Simulation summary

We ran r2SCAN+D3 on ilmenite-type NaBiO3 and found that its volume per atom is 14.1 Å³/atom. In experiments on it, the volume is 14.31 Å³/atom (diffraction).
We ran DFT-HSE06 on epsilon-FeSi in P213 and found that its heat of formation is -0.10 eV/atom. Experimentally, it has a formation enthalpy of -75 kJ/mol, or -0.39 eV/atom.
When OsSe2 in Pa-3 is calculated with r2SCAN+D4, the volume per atom is 18.0 Å³/atom. When OsSe2 (Pa-3) is measured, the volume is 17.52 Å³/atom (diffraction).
When chalcopyrite LiGaTe2 is calculated with AM05, the heat of formation is -0.59 eV/atom.
We ran BEEF-vdW on SbAs in R3m and found that its a-axis lattice constant is 4.089 Å and its unit-cell parameter c is 12.129 Å. As measured, it has a = 4.066, c = 10.889 Å (single crystal, 295 K, single-crystal X-ray diffraction).
We ran LAK on yellow-phase CsPbI3 and found that its volume per atom is 47.7 Å³/atom. Measurements on CsPbI3 (Pnma) find a volume of 47.46 Å³/atom (295 K, diffraction).
We ran vdW-DF-cx on face-centered cubic Ni and found that its bulk modulus B is 220 GPa. In the lab, Ni (Fm-3m) shows a bulk modulus of 190 GPa (adiabatic).
We ran optB86b-vdW on rhombohedral V2O3 and found that its bulk modulus B is 215 GPa. Experimentally, it has a bulk modulus of 168.3 GPa (α-Al2O3 type (trigonal), single crystal, 273 K, adiabatic, Hill average, ultrasonic pulse).
We ran HSE06 with spin-orbit coupling on CoP2 in P21/c (based on the r2SCAN crystal structure) and found that its theoretical bandgap energy is 0.77 eV. When it is measured, the band gap is 0.34 eV (powder, temperature dependence of resistivity).
We ran vdW-DF-cx on Y5Pb3 in P63/mcm and found that its heat of formation is -0.65 eV/atom. Experimentally, it has a formation enthalpy of -535.2 kJ/mol (direct isoperibol calorimetry).
When CsGdZnTe3 in Cmcm (based on the r²SCAN-rVV10 crystal structure) is calculated with LC-ωPBE, the theoretical bandgap energy is 6.42 eV. When it is measured, the band gap is 2.12 eV (orthorhombic, approximate).
When orthorhombic Cr3C2 is calculated with DFT-r2SCAN, the heat of formation is 0.00 eV/atom. As measured, it has a formation enthalpy of -21.008 kcal/mol (298 K).
When BiMnO3 in C2/c is calculated with BLYP (remark: the highest polar mode's), the TO phonon frequency at Γ is 559 cm⁻¹.
We ran AM05 on LuCo3 in R-3m and found that its a-axis lattice constant is 4.844 Å and its unit-cell parameter c is 23.737 Å. In experiments on it, a = 4.955, c = 24.101 Å (PuNi3 type, X-ray diffraction).
When rock-salt NaBr in Fm-3m is calculated with DFT-r2SCAN (remark: without LO-TO splitting), the maximum zone-center phonon frequency (no LO-TO splitting) is 139 cm⁻¹. When NaBr (Fm-3m) is measured, the highest zone-centre phonon is 135 cm⁻¹ (film, far-infrared transmission).
When Cs2AgInCl6 double perovskite is calculated with LAK, the a-axis lattice constant is 10.591 Å. Measurements on it find a = 10.47 Å (cubic double perovskite (elpasolite), 300 K, powder XRD).
We ran r2SCAN+D3 on Cs2Hg3I8 in Cm and found that its a-axis lattice constant is 7.410 Å, its lattice constant b is 22.019 Å, its unit-cell parameter c is 7.741 Å and its lattice angle β is 110.04 deg.
When A15 Mo3Si in Pm-3n is calculated with revPBE, the volume per atom is 14.9 Å³/atom. Experimentally, Mo3Si (Pm-3n) has a volume of 14.58 Å³/atom (diffraction).
We ran r2SCAN+rVV10 on A15 Ti3Ir in Pm-3n and found that its heat of formation is -0.61 eV/atom.
When CeRu2Si2 in I4/mmm is calculated with revPBE, the site-resolved spin magnetic moment of Ce is 0.49 Bohr magnetons.
When C54-TiSi2 is calculated with r2SCAN-L, the a-axis lattice constant is 4.784 Å, the lattice constant b is 8.240 Å and the unit-cell parameter c is 8.526 Å. When it is measured, a = 4.8, b = 8.268, c = 8.552 Å (diffraction, on the paper's own axes).
We ran r2SCANh on C11b Hf2Cu and found that its heat of formation is -0.15 eV/atom.
When K2Ce(PO4)2 in I41/amd is calculated with DFT-PBEsol, the a-axis lattice constant is 6.842 Å and the unit-cell parameter c is 17.758 Å. As measured, it has a = 7.032, c = 16.68 Å (diffraction).
When Fe2SiO4 olivine is calculated with r2SCAN+rVV10, the a-axis lattice constant is 10.335 Å, the lattice constant b is 6.041 Å and the unit-cell parameter c is 4.813 Å. In experiments on it, a = 10.488, b = 6.098, c = 4.822 Å (neutron powder diffraction, on the paper's own axes).